DFT results

HSE06 run on In3Ga2AsSb4 (P1) finished: calculated largest spacing between adjacent energy levels near the Fermi level = 0.280 eV, calculated electronic gap between occupied and empty levels = 0.280 eV
N12-SX run on orthorhombic Se₈VW₃ (#25), neutral missing W atom (Va(W)) (site 3 of 3), 24-site supercell finished: max. atomic spin moment m_s = 0.791 μ_B
HSE06 run on rhombohedral FeNb₂V₃ (#166), Zn dopant on a Fe site (Zn(Fe)), 1/4 substitution finished: average DOS within approximately ±0.4 eV of the Fermi level = 0.529 states/eV per atom
LDA+SOC run on NpSe (Fm-3m), (110) surface, 10.1 Å film finished: average DOS within approximately ±0.2 eV of the Fermi level = 3.218 states/eV per atom, max. atomic spin moment m_s = 3.589 μ_B, largest absolute orbital contribution to an atom's magnetic moment = 3.887 μ_B
mBEEF run on CaNb2Ir2 (I4/mmm), neutral Ca-on-Ir antisite, 25-atom cell finished: average DOS within approximately ±0.4 eV of the Fermi level = 0.665 states/eV per atom
PBEsol run on indium(III) nitride(10-10) slab, 6.1 Å thick layer finished: IP = 5.2 eV
r2SCAN run on rhombohedral AgGaZn₂ (#160) finished: lattice parameter a = 2.919 angstrom, c-axis lattice parameter = 25.74 angstrom
mBEEF run on Sn2Si7C (R3m) finished: average DOS within approximately ±0.4 eV of the Fermi level = 0.077 states/eV per atom
r2SCAN run on tetragonal Mo₄PtTa₅ (#123) finished: V/N = 17 Å^3/atom
PBEsol run on rhombohedral chromium gallium carbide (#160) finished: bulk modulus B_0 = 208 GPa [experimental value: Cr2GaC (P63/mmc): bulk modulus 188 GPa (powder, synchrotron XRD in a diamond anvil cell to 50 GPa)]
optB88-vdW run on rhombohedral BaCu₃S₃ (#148), neutral native Ba interstitial (Baᵢ), relative to the pure elements, supercell of 28 atoms (remark: doubtful: it includes the strain energy of another functional's geometry) finished: formation energy = -2.9 eV
SCAN+rVV10 run on tetragonal Al₆AuBa (#123), neutral missing Al atom (VAl) (5-fold site), 32-site supercell finished: average DOS within approximately ±0.4 eV of the Fermi level = 0.276 states/eV per atom
r2SCAN run on monoclinic CSe₂Ta₂ (#12) finished: calculated band gap = 0.0 eV
PBEsol run on triclinic BiBrCdCl₅Rb (#1) finished: ΔE_f = -1.3 eV/atom
N12 run on tetragonal AgSr₅Zn₄(110) slab (#123), 5.4 Å thick layer (remark: doubtful: it includes the strain energy of another functional's geometry) finished: surface energy γ = 0.5 J/m^2
r²SCAN+SOC run on trigonal MoS₃SeTa (#164), neutral missing S atom (VS) (site 1 of 3), relative to the pure elements, supercell of 36 atoms (remark: doubtful: it includes the strain energy of another functional's geometry) finished: formation energy = 3.3 eV
HSE06 run on BaRhCu2 (R3m), neutral Ba vacancy, 32-atom cell (remark: doubtful: the average over energy may be far from the value at the Fermi level itself, and can even change the other way) finished: average DOS within approximately ±0.4 eV of the Fermi level = 0.385 states/eV per atom
r2SCAN run on triclinic ClHg₂O (#2), Ga dopant on a Hg site (GaHg) (2-fold site), 1/16 substitution finished: lattice parameter a = 6.017 angstrom, b = 6.697 angstrom, c-axis lattice parameter = 9.708 angstrom, ⟨d_NN⟩ (dopant site, 2-fold coordination) = 1.807 angstrom, per-atom volume change ΔV/V_0 = 0.438 %
HSE06+D3(BJ) run on monoclinic Se₂Te₂TiZr (#6) finished: calculated band gap = 0.0 eV
r2SCAN run on InAlPAs (Cm) finished: V/N = 24 Å^3/atom
MACE-MPA-0 (machine-learned potential) run on trigonal Si₇Zr₁₀ (#162), Ga dopant on a Si site (GaSi) (6-fold site), 1/21 substitution finished: substitution energy E_sub = 0.9 eV
r2SCAN run on Ti6Bi2N, (0001) film, about 14 Å thick (on the ordered crystal's own axes), with Sc for the outermost Bi (remark: doubtful: the cell isn't fully relaxed) finished: magnetic moment = 0.4 μB/atom
MS0 run on tetragonal CaGePRh₂(100) slab (#107), 4.0 Å thick layer finished: E_vac − E_F = 4.1 eV
PBEsol run on orthorhombic Ag₂Ga₅Mg (#55), neutral missing Ga atom (VGa) (next to 4 Ag, 6 Ga and 2 Mg), 32-site supercell finished: mean radial displacement of the defect's first coordination shell (positive outward) = -0.136 angstrom, maximum atomic displacement in the host lattice = 0.848 angstrom
r²SCAN+D3(BJ)+SOC run on tetragonal AgAl(100) slab (#129), 4.3 Å thick layer finished: E_vac − E_F = 4.3 eV
HISS+SOC run on cubic IrPtSi(110) slab (#216), 6.0 Å thick layer (remark: doubtful) finished: average DOS within approximately ±0.2 eV of the Fermi level = 0.372 states/eV per atom
PBEsol run on cubic Ca₂HgSn(110) slab (#225), 10.7 Å thick layer finished: calculated band gap = 0.0 eV
r2SCAN run on monoclinic IrNi₅ (#12) (remark: doubtful) finished: wavenumber of the lowest-lying optical phonon at the Brillouin zone centre (negative if imaginary) = 144.4 1/cm
MS-PBEl run on Mo3Te4 (R-3), S substituting for Te (3-fold site), 1 in 16 (remark: doubtful: it includes the strain energy of another functional's geometry) finished: substitution energy E_sub = -0.5 eV
PET-OMat-S (machine-learned potential) run on MgZnSiGeP4 (I-4) finished: VRH shear modulus G = 40.59 GPa, E_VRH = 102.4 GPa, elastic stiffness constant C11 = 110.2 GPa, elastic stiffness constant C12 = 51.39 GPa, elastic stiffness constant C13 = 53.85 GPa, elastic stiffness constant C33 = 104.4 GPa
r2SCAN run on monoclinic PtSeTe(010) slab (#12), 8.0 Å thick layer finished: average DOS within approximately ±0.2 eV of the Fermi level = 0.584 states/eV per atom
PBEsol run on CaMgCu (P21/c) finished: average DOS within approximately ±0.4 eV of the Fermi level = 0.564 states/eV per atom